First-principles data

beta-mercury sulfide was studied in PBEsol+D3(BJ), where its atomic volume equals 24.6 Å^3/atom. Experimentally, HgS (F-43m) has a volume of 25.05 Å³/atom (diffraction).

Within MACE-MPA-0 (machine-learned potential), tetragonal CoNiCdGe in P4mm, tetragonal is found to have an atomic volume of 13.8 Å^3/atom.

rhombohedral W4Re in R-3m, rhombohedral was studied in PBEsol, where its atomic volume equals 15.5 Å^3/atom.

trigonal CdHg2SeTe2 in P3m1, trigonal was studied in r²SCAN, where its atomic volume equals 33.3 Å^3/atom.

Within r2SCAN+D3(BJ), monoclinic Te2Se in C2, monoclinic is found to have an atomic volume of 31.5 Å^3/atom.

tetragonal ordered Al0.5In0.5N in P-4m2, tetragonal was studied in MACE-MPA-0 (machine-learned potential), where its atomic volume equals 12.9 Å^3/atom.

Within PET-OMat-S (machine-learned potential), zinc-blende indium phosphide is found to have an atomic volume of 26.5 Å^3/atom. Measurements on it find a volume of 25.03 Å³/atom (diffraction).

orthorhombic ZrTiSeS3 in Amm2, orthorhombic was studied in MACE-MPA-0 (machine-learned potential), where its atomic volume equals 22.3 Å^3/atom.

Ba2TiNbS6 in P-3m1 was studied in MACE-MPA-0 (machine-learned potential), where its atomic volume equals 23.7 Å^3/atom.

Within PBE+U, cubic barium titanate in Pm-3m, cubic is found to have an atomic volume of 13.2 Å^3/atom. In the lab, BaTiO3 (Pm-3m) shows a volume of 13.61 Å³/atom (diffraction).

Within PBEsol, AuBiTe4 in P2/m is found to have an atomic volume of 29.9 Å^3/atom.

monoclinic In2Ga3AlAs6 in Cm, monoclinic was studied in PBE+D3(BJ), where its atomic volume equals 24.8 Å^3/atom.

rhombohedral Al3In3WO12 in R3, rhombohedral was studied in PBEsol, where its atomic volume equals 11.0 Å^3/atom.

Ti6AlInN2 in P4/mmm was studied in PBE, where its atomic volume equals 14.5 Å^3/atom.

rhombohedral NaCrSe2 in R-3m, rhombohedral was studied in PBEsol, where its atomic volume equals 20.2 Å^3/atom. Measurements on NaCrSe2 (R-3m) find a volume of 20.50 Å³/atom (300 K, diffraction).

Within PBE, monoclinic YSc2In2N5 in C2/m, monoclinic is found to have an atomic volume of 12.8 Å^3/atom.

cubic In4Sb3N in P-43m, cubic was studied in rev-vdW-DF2, where its atomic volume equals 30.4 Å^3/atom.

Within vdW-DF-C09, C11b molybdenum disilicide is found to have an atomic volume of 13.5 Å^3/atom. Measurements on it find a volume of 13.42 Å³/atom (diffraction).

cubic Lu2HgS4 in Fd-3m, cubic was studied in SevenNet-l3i5 (machine-learned potential), where its atomic volume equals 24.8 Å^3/atom.

tetragonal Ba2TiSnO6 in P4/mmm, tetragonal was studied in PBE, where its atomic volume equals 13.8 Å^3/atom.

Within r²SCAN, rhombohedral In2GaAl2As5 in R3m, rhombohedral is found to have an atomic volume of 25.0 Å^3/atom.

monoclinic HfTiZrSe4Te2 in Cm, monoclinic was studied in PBE+D3(BJ), where its atomic volume equals 24.6 Å^3/atom.

Within LDA, rhombohedral NaLiTaNbO6 in R3, rhombohedral is found to have an atomic volume of 10.9 Å^3/atom.

sphalerite (zinc sulfide) was studied in SevenNet-l3i5+D3(BJ) (machine-learned potential), where its atomic volume equals 19.5 Å^3/atom. Experiment gives it a volume of 19.78 Å³/atom (diffraction).

Sc3MgC in Pm-3m was studied in PBEsol, where its atomic volume equals 19.1 Å^3/atom.

rock-salt lithium hydride was studied in r²SCAN, where its atomic volume equals 8.1 Å^3/atom. In experiments on LiH (Fm-3m), the volume is 8.45 Å³/atom (diffraction).

Within r²SCAN, monoclinic KRb5F6 in C2/m, monoclinic is found to have an atomic volume of 21.8 Å^3/atom.

Pb5ZnTe6 in C2/m was studied in PBEsol, where its atomic volume equals 31.6 Å^3/atom.

Within SevenNet-0 (machine-learned potential), tetragonal Ba4HfZrSi4O16 in P4, tetragonal is found to have an atomic volume of 15.9 Å^3/atom.

Within PET-MAD-S 1.6 (machine-learned potential), orthorhombic BiPO4 (bismuth phosphate) in Cmcm, orthorhombic is found to have an atomic volume of 13.4 Å^3/atom. When BiPO4 (P21/m) is measured, the volume is 13.44 Å³/atom (diffraction).

orthorhombic ordered Mg0.5Zn0.5O in Pmn2_1, orthorhombic was studied in SevenNet-l3i5 (machine-learned potential), where its atomic volume equals 12.3 Å^3/atom.

Within PET-OMat-S+D3(BJ) (machine-learned potential), trirutile magnesium tantalate is found to have an atomic volume of 11.5 Å^3/atom. Experimentally, it has a volume of 11.38 Å³/atom (diffraction).